Computed values

At the r2SCAN+D4 level, Hg2AsCl in Pmma shows a holes' least distance to the next band, among the states near their edge of 0.20 eV, a hole mass in the lightest direction of 0.13 mₑ, a hole mass in the heaviest direction of 2.52 mₑ, a holes' distance to the next band at their edge of 0.35 eV and a mean mass of the heavier carrier of 0.33 mₑ.
At the DFT-r2SCAN level, KLiCd2As2 in P-3m1 shows a volume of 24.2 Å³/atom.
According to DFT-r2SCAN, NaMg(CO3)F in P-6 has a density of 2.64 g/cm³ and a cohesive energy of 5.23 eV/atom.
According to DFT-HSE06, TlLaSe2 in P63/mmc has a calculated least direct gap of 2.80 eV and a calculated band gap with spin-orbit coupling of 2.16 eV.
Experiment gives Sb2O3 (Pccn) a highest zone-centre phonon of 683.3 cm⁻¹ (powder, Raman). According to r2SCAN+rVV10, antimony trioxide in Pccn (remark: without LO-TO splitting) has a highest zone-center phonon frequency of 705 cm-1.
Experimentally, LiAlSi2O6 (C2/c) has a volume of 9.76 Å³/atom (298 K, diffraction). According to DFT-r2SCAN, LiAlSi2O6 in C2/c has a volume of 9.7 Å³/atom.
At the DFT-r2SCAN level, LaZn2Al2 in I4/mmm shows a lowest plasma frequency of any direction of 3.78 eV, a highest plasma frequency of any direction of 5.17 eV, a root-mean-square Fermi velocity of 7.57 10⁵ m/s, a resistivity times mean free path of 17.6 10⁻¹⁶ Ω m², a resistivity times mean free path, along the best axis of 15.8 10⁻¹⁶ Ω m² and a resistivity times mean free path, along the worst axis of 22.7 10⁻¹⁶ Ω m².
According to DFT-r2SCAN, Pb2OClF in Cmme has a calculated band gap of 3.01 eV.
At the DFT-r2SCAN level, dithallium tritelluride in Pnma shows an energy above competing phases of 17 meV/atom.
According to DFT-PBEsol, Hf2P3Se in P4mm has a phonon-limited resistivity at 300 K of 30.6 μΩ cm.
At the isotropic Eliashberg theory in PBEsol level, B2 LuZn in Pm-3m shows a superconducting temperature by isotropic Eliashberg theory of 0.4 K.
At the DFT-r2SCAN level, K2Cu3S3 in P-62m shows a resistivity at 300 K of a square wire 8 nm wide in r2SCAN of 33.1 μΩ cm.
According to HSE06+D3, PbHg2SeS2 in C2 has a formation energy of -0.35 eV/atom.
According to r2SCAN+U, Li2MgF4 in Cmmm (no spin) has a density of 2.68 g/cm³.
According to r2SCAN+rVV10, BaCu2Si in P63/mmc has a density of 5.81 g/cm³, an energy above competing phases of -10 meV/atom, a cohesive energy of 4.12 eV/atom and a states at Fermi level of 0.38 per eV per atom.
At the r2SCAN+rVV10 level, RaAsS3 in Cmc21 shows a density of 4.85 g/cm³, an energy above competing phases of 17 meV/atom and a cohesive energy of 3.92 eV/atom.
At the mBJ level, GeCl2 in C2/c shows a calculated excess of the least direct gap over the band gap in mBJ of 0.00 eV.
According to DFT-HSE06, o-lithium borohydride has a calculated least direct gap of 8.44 eV.
At the DFT-r2SCAN level, InZrS3Cl in P21/m shows a volume of 25.1 Å³/atom.
In experiments on TiGeTe6 (monoclinic), the density is 6.39 g/cm³ (single crystal, 113 K, X-ray density). At the r2SCAN+D4 level, TiGeTe6 in C2/m shows a density of 6.10 g/cm³ and an energy above competing phases of -13 meV/atom.
At the DFT-r2SCAN level, Rh5Zn2In33Ga4 in P4 shows a net magnetic moment of 0.00 μB/atom.
As measured, CuBr (F-43m) has an electron mass of 0.28 m_e (from exciton shifts and reduced mass 0.23, exciton band shift ratio) and a hole mass of 1.4 m_e (weighted average). At the DFT-r2SCAN level, CuBr-IV in P4/nmm shows a density-of-states mass of the electrons of 0.27 mₑ, an electron mass in the lightest direction of 0.27 mₑ, an electron mass in the heaviest direction of 0.30 mₑ, an electrons' distance to the next band at their edge of 3.11 eV, a density-of-states mass of the holes of 3.07 mₑ and a hole mass in the lightest direction of 1.41 mₑ.
According to DFT-r2SCAN, Tl5Se3 in R-3m has a formation energy of -0.42 eV/atom.
At the r2SCAN+rVV10 level, Zr2O3(C4O4) in Cmmm shows a lowest optical vibration of 24 cm⁻¹, a highest vibration at Γ, with the longitudinal shift of 1833 cm⁻¹, a total width of the hyperbolic ranges of 670 cm⁻¹ and a lowest polar vibration of 139 cm⁻¹.